Calculated properties

According to Stillinger-Weber (force field), a (010) slab of Hg₂ZnSeTe₂ (Cm, no. 8) (slab thickness = 8.8 Å) has a surface energy of 0.5 J m⁻². According to rev-vdW-DF2, Nb substituting for Ta (next to 10 Co and 2 Rh) in Ta3RhCo8 (P2/m) (1 in 6) (remark: doubtful: it includes the strain energy of another functional's geometry) has a substitution energy of 0.2 eV. According to PBEsol, Sr₂LaTe₃ (P3̄m1, no. 164) has a bulk elastic modulus of 43 GPa. According to vdW-DF3-opt1, a (100) slab of MoIr₄Cu₃Al₄ (C2, no. 5) (slab thickness = 8.1 Å) has a mean density of states in a window of roughly ±0.2 eV centred on EF of 0.560 states/eV per atom. At the r2SCAN+D3(BJ)-ATM level, the (100) surface of SrRh2Zn2 (I4/mmm) (4.3 Å film) shows a theoretical VBM–CBM gap of 0.0 eV. At the r²SCAN level, LiBiF₄ (I4₁/a, no. 88) shows a cell volume per atom of 13 Å³/atom. When it is measured, the volume is 13.25 Å³/atom (diffraction). At the r²SCAN level, a Mg atom occupying a Cu lattice site in stannite Cu₂CdGeSe₄ (I4̄2m, no. 121) (sublattice concentration 1/8) shows an a of 5.819 angstrom, a lattice constant c of 11.20 angstrom, a doped-site bond distance d_avg, averaged over the 4 nearest neighbours of 2.568 angstrom and a lattice volume change on a per-atom basis of 2.642 %. According to r2SCAN+D3(BJ), Ga substituting for V (next to 6 Se) in Hf3V2Se9Te (P3m1) (1 in 6) has an a of 3.696 angstrom, a lattice constant c of 30.88 angstrom, a doped-site bond distance d_avg, averaged over the 6 nearest neighbours of 2.838 angstrom and a lattice volume change on a per-atom basis of 1.859 %.